Calculated properties

Crystal  Symmetry  Case  Method  Remark  Cell volume per atom [A^3/atom]  experiment
Al2As2GaP  P3m1  -2.4% (0001) biaxial strain  PET-MAD-S 1.6 (machine-learned potential)  -  21.2  -
SnPt2Se6  P-3m1  +3% biaxial strain in the (0001) plane  rev-vdW-DF2  -  22.6  -
NbP  P-6m2  -  CHGNet 0.3.0 (machine-learned potential)  -  16.2  -
SrTiO3  P4mm  -  rigid-ion Morse (force field)  doubtful  12.1  SrTiO3 (Pm-3m): volume 11.91 Å³/atom (diffraction)
GeMgN2  P3m1  under uniaxial strain of +1.5% in the [0001] direction  DFT-r2SCAN  -  12.0  -
La7Ni3  P63mc  -  DFT-r2SCAN  -  28.4  volume 28.83 Å³/atom (diffraction)
PbSb2O6-type CaO6Sb2  P-31m  -  PET-OMAD-S (machine-learned potential)  -  13.4  volume 13.27 Å³/atom (294 K, diffraction)
rock-salt CTi  Fm-3m  -  DFT-PBEsol  -  9.9  volume 10.13 Å³/atom (diffraction)